{"formula": "tetragonal MnAlGe", "sg": "I4mm, tetragonal", "xc": "PBEsol", "calculated lowest direct bandgap [eV]": 0.563}
{"formula": "hexagonal ZnS", "sg": "P6₃mc, hexagonal", "case": "under 5 GPa pressure", "experimental value": "ZnS (zincblende, F-43m) at ambient pressure: band gap = 3.8 eV (direct)", "xc": "OFR2", "calculated lowest direct bandgap [eV]": 2.477}
{"formula": "orthorhombic AlB₂N₃", "sg": "Cmc2₁, orthorhombic", "case": "(001) plane strained biaxially by +3%, remaining dimensions unchanged", "xc": "HSE06", "calculated lowest direct bandgap [eV]": 5.635}
{"formula": "monoclinic ordered Cd₀.₅Zn₀.₅Se₀.₇₅Te₀.₂₅", "sg": "Pm, monoclinic", "xc": "HSE06", "calculated lowest direct bandgap [eV]": 1.636}
{"formula": "orthorhombic Ba₂SrMgS₄", "sg": "Cmmm, orthorhombic", "xc": "evGW0@r²SCAN", "calculated lowest direct bandgap [eV]": 3.803}
{"formula": "LiGeP", "sg": "P3m1", "xc": "GW (G₀W₀@HSE06)", "calculated lowest direct bandgap [eV]": 2.573}
{"formula": "tetragonal Ba₂ZrGeO₆", "sg": "P4/mmm, tetragonal", "case": "keeping the Ba₂ZrSnO₆ lattice", "xc": "GW (G₀W₀@PBEsol)", "calculated lowest direct bandgap [eV]": 3.049}
{"formula": "zircon-type HfSiO₄", "case": "+2% equibiaxial strain in (001)", "xc": "HSE06", "calculated lowest direct bandgap [eV]": 7.279}
{"formula": "CrVO4-type InVO₄", "xc": "HSE06", "calculated lowest direct bandgap [eV]": 4.712}
{"formula": "monoclinic CaGeBr₄", "sg": "C2/m, monoclinic", "xc": "HSE06", "calculated lowest direct bandgap [eV]": 3.580}
{"formula": "orthorhombic ordered Ga₀.₅Al₀.₅P₀.₂₅As₀.₇₅", "sg": "Pmm2, orthorhombic", "xc": "HSE06", "calculated lowest direct bandgap [eV]": 2.090}
{"formula": "tetragonal Cu₂CdSiTe₄", "sg": "I4̄2m, tetragonal", "case": "keeping the Cu₂ZnSiTe₄ lattice", "xc": "r2SCAN", "calculated lowest direct bandgap [eV]": 0.952}
{"formula": "orthorhombic ordered Cd₀.₅Hg₀.₂₅Mg₀.₂₅Se", "sg": "Pmm2, orthorhombic", "xc": "GW (G₀W₀@PBEsol)", "calculated lowest direct bandgap [eV]": 1.140}
{"formula": "monoclinic YVO₄", "sg": "P2/c, monoclinic", "experimental value": "YVO4 (I41/amd): band gap = 3.8 eV", "xc": "r²SCAN+rVV10", "calculated lowest direct bandgap [eV]": 2.677}
{"formula": "orthorhombic BaTeI", "sg": "Immm, orthorhombic", "xc": "HSE06", "calculated lowest direct bandgap [eV]": 1.927}
{"formula": "tetragonal Ti₂ZrNi₄Sb₄", "sg": "I4̄2m, tetragonal", "case": "shear strain of +4.5% between the [100] and [001] directions", "xc": "WC", "calculated lowest direct bandgap [eV]": 0.963}
{"formula": "Cd4Al3GaAs4O4", "sg": "P1", "xc": "HSE06", "calculated lowest direct bandgap [eV]": 1.082, "hole effective mass (harmonic mean over directions) [m_0]": 0.587}
{"formula": "Ag2ZnSiO4", "sg": "Pc", "case": "+3% biaxial strain in the (001) plane, other dimensions held", "xc": "revPBE0", "calculated lowest direct bandgap [eV]": 3.012}
{"formula": "monoclinic Mg₂CdS₃", "sg": "Cc, monoclinic", "xc": "SCAN0", "calculated lowest direct bandgap [eV]": 4.558}
{"formula": "rhombohedral ordered PbZnS₁.₅Se₀.₅", "sg": "R3̄m, rhombohedral", "xc": "HSE06", "calculated lowest direct bandgap [eV]": 1.307}
{"formula": "monoclinic FrGaS₂", "sg": "C2/c, monoclinic", "xc": "DD-PBE0", "calculated lowest direct bandgap [eV]": 4.969}
{"formula": "monoclinic CaBiS₂Br", "sg": "C2/m, monoclinic", "case": "(010) plane strained biaxially by +3%, remaining dimensions unchanged", "xc": "GW (G₀W₀@PBE)", "calculated lowest direct bandgap [eV]": 3.198}
{"formula": "NaLi2YP2", "sg": "P-3m1", "case": "on the lattice of NaLi2YAs2", "xc": "HSE06", "calculated lowest direct bandgap [eV]": 2.102}
{"formula": "yavapaiite-type BaHfP₂O₈", "case": "+1.5% strain along [001], no Poisson relaxation", "xc": "HSE06", "calculated lowest direct bandgap [eV]": 6.859}
{"formula": "rhombohedral BN", "case": "under 4 GPa pressure", "experimental value": "BN (hexagonal (h-BN), P63/mmc): smallest direct gap = 6.4 eV (film, 300 K, photocurrent spectroscopy)", "xc": "HSE06", "calculated lowest direct bandgap [eV]": 6.163}
{"formula": "orthorhombic Rb₂PtS₂", "sg": "Immm, orthorhombic", "case": "keeping the K₂PtS₂ lattice", "xc": "HSE12s+SOC", "calculated lowest direct bandgap [eV]": 3.218}
{"formula": "K2LiP", "sg": "R3m", "xc": "revPBE0", "calculated lowest direct bandgap [eV]": 1.242}
{"formula": "Pb2AlNbO6", "sg": "Pmm2", "xc": "vdW-DF", "calculated lowest direct bandgap [eV]": 1.883}
{"formula": "triclinic CsScGeBr₃Cl₃", "sg": "P1, triclinic", "xc": "r2SCAN", "calculated lowest direct bandgap [eV]": 3.225}
{"formula": "tetragonal Sc₂Ga₂AlAs₅", "sg": "I4̄m2, tetragonal", "xc": "HISS", "calculated lowest direct bandgap [eV]": 1.871, "hole effective mass (harmonic mean over directions) [m_0]": 0.567}
{"formula": "trigonal Cd₂ZnSSe₂", "sg": "P3m1, trigonal", "xc": "HSE06", "calculated lowest direct bandgap [eV]": 1.760}
{"formula": "rhombohedral MgSe", "sg": "R3m, rhombohedral", "case": "+3% [11̄00] uniaxial strain", "experimental value": "unstrained MgSe (zinc blende, F-43m): band gap = 4.05 eV (300 K)", "xc": "revTPSS", "calculated lowest direct bandgap [eV]": 2.774}